Computed values

Sr15B4N14 (P4), Vac_N[0] by r2SCAN meta-GGA => net magnetic moment of the vacancy supercell relative to the pristine supercell 1 μ_B
orthorhombic inverse perovskite Ca3GeO (Pnma) by r2SCAN meta-GGA => formation energy per atom -1.74 eV per atom
In2Cu5Ti (P4/mmm) by r2SCAN meta-GGA => maximum local moment m_max 0.63 μ_B, magnetization 0.00 T, absolute DOS spin polarization at EF 0.00 %, energy gain of the FM state over the most stable alternative spin configuration -12 meV per magnetic atom
Zr5Sc4C8 (P-1) by r2SCAN meta-GGA => average volume per atom 14.0 Å³ per atom
rock-salt lead(II) telluride by r2SCAN meta-GGA => average volume per atom 34.9 Å³ per atom; vs measured: volume = 33.36 Å³/atom (120 K, diffraction)
Be4ZnSe5 (Cmc21) by DD-r2SCANH with spin-orbit coupling => offset of the lowest direct gap above the band gap computed with DD-r²SCANH 0.40 eV
AcTaO4 (P2/c) by r2SCAN+rVV10 => formation energy per atom -3.55 eV per atom
Hf9C8O2 (R-3m) by DFT (PBEsol) => net magnetic moment μ 0.00 μ_B/atom
W2Zn3TeO12 (P2/c), Vac_O[0], O-rich chemical potentials by HSE06 hybrid DFT => defect formation enthalpy ΔHf 1.83 eV
Ge2ClF3 (P213) by r2SCAN meta-GGA => formation energy per atom -1.83 eV per atom
niningerite (magnesium sulphide), N_S by the study of a defect in DD-RSH-CAM (with r2SCAN's lattice and size correction) => depth of the defect donor level below the conduction band edge (DD-RSH-CAM functional) 3.12 eV, acceptor charge transition level (CTL) of the defect above EV in DD-RSH-CAM 1.33 eV, min(ET − EV, EC − ET) for the deepest defect level in DD-RSH-CAM 1.33 eV
(131) CaSr2O3 surface (C2/m) by r2SCAN+rVV10 => ionization energy 3.87 eV
ordered CuAl5Te0.25S7.75 (P1) by r2SCAN+rVV10 => average volume per atom 20.4 Å³ per atom
CoNiSn3 (P3m1) by r2SCAN meta-GGA => density 8.75 g/cm^3, energy above the lowest-energy combination of other phases 203 meV atom⁻¹, atomization energy per atom 3.68 eV per atom, electronic density of states at the Fermi level N(EF) 0.78 per eV per atom
UInCuS3 (Cmcm) by r2SCAN meta-GGA (remark: the magnetic order is undecided) => maximum local moment m_max 1.94 μ_B, magnetization 0.00 T, energy gain of the FM state over the most stable alternative spin configuration -4 meV per magnetic atom
ordered GeTe0.8S0.2 (Imm2) by r2SCAN+rVV10 => formation energy per atom -0.04 eV per atom